compound	symmetry	case	functional	remark	result	lab value
AsNi$_{2}$P	Amm2	Amm2 order with 61% unlike pairs	PBE	-	volume 13.7 Å³ per atom	-
Sn9Si3O16	C222	-	PW91	doubtful	mean electron mass 0.49 electron masses	-
AlNbO$_{4}$	Pbcn	-1.2% biaxial strain in the (001) plane	r2SCAN	-	longest distance from Nb to its first shell of neighbours 2.080 Å; strain normal to the (001) plane 1.037 %	-
Mn3Fe3Ga2	C2/m	+1.6% biaxial strain in the (010) plane	PBEsol	-	longest distance from Fe to its first shell of neighbours 2.603 Å; strain normal to the (010) plane -2.639 %	-
AlN	F-43m	+1.6% biaxial strain in the (001) plane, other dimensions held	PBEsol	-	static permittivity 8.8	AlN (F-43m): static permittivity 8.07 (film, from the ellipsometric dielectric function)
K3PCl6	Fm-3m	-	LDA	-	computed band gap 2.87 eV	-
CaZnO2	P-4m2	-1.5% biaxial strain in the (001) plane	MACE-MPA-0+D3(BJ) (machine-learned potential)	without LO-TO splitting	top optical phonon 475 cm⁻¹	-
Cd$_{2}$CrO$_{4}$	Pbam	-	PBE+U	-	net moment 0.00 μB per atom	-